{"compound": "CrScF6", "space_group": "Fm-3m", "system": "(110) facet, top layer half a plane of F, then ScCrF2", "method": "r²SCAN+U", "E_surf [J/m2]": 0.96}
{"compound": "CuAsF7", "space_group": "Imma", "method": "r²SCAN", "E_hull [meV per atom]": 0.0, "E_coh [eV/atom]": 3.56, "mass density [g cm⁻³]": 3.58}
{"compound": "α-calcium difluoride", "system": "La incorporated on the Ca sublattice neighboring Na incorporated on the Ca sublattice (La_Ca–Na_Ca)", "method": "HSE", "remark": "the host may rearrange around La_Ca–Na_Ca(-2)", "total magnetisation (charge state -2) [Bohr magnetons]": 0}
{"compound": "SnGeTe2", "space_group": "R3m", "system": "Ge vacancy (V_Ge), in the growth limit that most favours this defect", "method": "r²SCAN+rVV10 with HSE06 band edges", "remark": "Its formation energy is below zero at every Fermi level, so either the crystal takes up this defect in bulk, or a competing phase that would limit it isn't listed", "formation energy in the 0 charge state with the Fermi level at the valence band maximum [eV]": -0.19, "formation energy in the -1 charge state with the Fermi level at the valence band maximum [eV]": -0.18, "formation energy in the -2 charge state with the Fermi level at the valence band maximum [eV]": -0.16}
{"compound": "Ga2SbAs", "space_group": "I-42d", "system": "C incorporated on the Sb sublattice (C_Sb), in the growth limit that most favours this defect", "method": "r²SCAN+rVV10 with HSE06 band edges", "formation energy in the 0 charge state with the Fermi level at the valence band maximum [eV]": 2.41, "formation energy in the -1 charge state with the Fermi level at the valence band maximum [eV]": 2.42}
{"compound": "monoclinic hafnium(IV) oxide", "space_group": "P21/c", "system": "C incorporated on the O sublattice neighboring Cu at an interstitial site (C_O–Cu_i)", "method": "r²SCAN", "remark": "a level of C_O–Cu_i may be missing", "pair binding energy (> 0 is attractive) for C_O^- + Cu_i^+ -> (C_O-Cu_i)^0 [eV]": 1.77, "pair binding energy (> 0 is attractive) for C_O^2- + Cu_i^+ -> (C_O-Cu_i)^- [eV]": 1.80}
{"compound": "Ag3AuSeS", "space_group": "I213", "system": "Au vacancy", "method": "DD-RSH-CAM", "trap level Et − Ev (+/−) [eV]": 0.45, "trap depth Ec − Et (+/−) [eV]": 0.60}
{"compound": "Au2MgF8", "space_group": "P21/c", "system": "(010) facet, top layer F, then AuF2 (out of AuF3), F (out of AuF3) and Mg", "method": "r²SCAN", "E_surf [J/m2]": 0.28}
{"compound": "β-Ga2O3", "space_group": "C2/m", "system": "Al on Ga's site next to N on O's site", "method": "r²SCAN", "remark": "Al_Ga–N_O(+4) has rearranged away from the named sites; the host may rearrange around Al_Ga–N_O(+4)", "pair binding energy (> 0 is attractive) for Al_Ga^0 + N_O^4+ -> (Al_Ga-N_O)^4+ [eV]": -0.06}
{"compound": "Rb3GePSe7", "space_group": "P-1", "system": "I incorporated on the Se sublattice (I_Se), 2i Wyckoff site with reduced coordinates (0.47, 0.48, 0.7)", "method": "r²SCAN+rVV10 with HSE06 band edges", "emission FWHM at 300 K for hole capture in charge state -1 [eV]": 0.37}
{"compound": "perrierite-type Ti5Sr4Si4O22", "space_group": "C2/m", "method": "r²SCAN", "average volume per atom [Å3/atom]": 12.2, "lab value": "volume = 12.09 Å³/atom (diffraction)"}
{"compound": "potassium hexahydroxyplumbate (K2Pb(OH)6)", "space_group": "R-3", "system": "K vacancy (V_K)", "method": "DD-RSH-CAM", "remark": "further charges may be stable", "trap level Et − Ev (0/−) [eV]": 2.53, "trap depth Ec − Et (0/−) [eV]": 3.44}